First-principles data

r²SCAN predicts that GaAsO$_{4}$ (gallium orthoarsenate) in #109 has a density of 6.05 g/cm³, an energy above competing phases of 54 meV/atom and a cohesive energy of 4.44 eV/atom. In the lab, GaAsO4 (hexagonal, P3121) shows a density of 4.2 g/cm³.
r²SCAN gives a neutral Fe vacancy in LiFe2Ir4Ga in Pmm2 (Fe-rich) a formation energy of 1.5 eV.
r²SCAN gives K3SrCaY3Mn4O16 in P21 a density of 4.71 g/cm³ and a cohesive energy of 5.45 eV/atom.
r²SCAN gives BiV$_{3}$O$_{9}$ in #4 a volume of 16 Å³/atom.
HSE gives TiCuAuIn in #119 (remark: the magnetic order is undecided) a largest atomic moment of 0.94 μB and a magnetisation of 0.00 T.
r²SCAN gives Hf$_{3}$N$_{4}$ (trihafnium tetranitride) in #62 a calculated least direct gap of 1.37 eV. When Hf3N4 (I-43d) is measured, the band gap is 1.8 eV (at an unstated temperature, by x-ray absorption and emission).
an optimally tuned hybrid with spin-orbit coupling predicts that LiGaSe$_{2}$ (lithium selenogallate) in #33 has a calculated band gap of 3.9 eV. When it is measured, the band gap is 3.57 eV.
G₀W₀@r2SCAN predicts that LiMg$_{2}$AlS$_{4}$ in #31 has a calculated least direct gap by G0W0 with spin-orbit coupling of 5.93 eV and a calculated excess of the least direct gap over the band gap by G0W0 with spin-orbit coupling of 0.00 eV.
r2SCAN+rVV10 predicts that CsSrPt$_{4}$Sn$_{4}$ in #123 has a calculated band gap of 0.0 eV.
r2SCAN+rVV10 gives NiCrTe$_{4}$ in #12 a formation energy of -0.3 eV/atom.
r²SCAN gives LaBi$_{7}$Sc$_{8}$O$_{24}$ in #146 a density of 7.09 g/cm³ and a cohesive energy of 5.71 eV/atom.
r²SCAN predicts that Ru3Si in P4/mmm has a spin polarisation of the current, negative for the minority spin of 0.00 %, a lowest plasma frequency of any direction of 4.93 eV, a highest plasma frequency of any direction of 6.28 eV, a resistivity times mean free path of 8.4 10⁻¹⁶ Ω m², a resistivity times mean free path, along the best axis of 7.4 10⁻¹⁶ Ω m² and a resistivity times mean free path, along the worst axis of 11.4 10⁻¹⁶ Ω m².
DFT-LDA gives Ir$_{2}$Nb$_{9}$N$_{8}$ in #160 a volume of 11 Å³/atom.
r²SCAN predicts that Ta$_{2}$NiRhB$_{2}$ in #31 has a formation energy of -0.6 eV/atom.
r²SCAN predicts that AcTaO4 in Cmc21 has a shear modulus of 72 GPa and a Young's modulus of 186 GPa.
r2SCAN+U gives NiSbAsO$_{4}$ in #55 a formation energy of -1.4 eV/atom.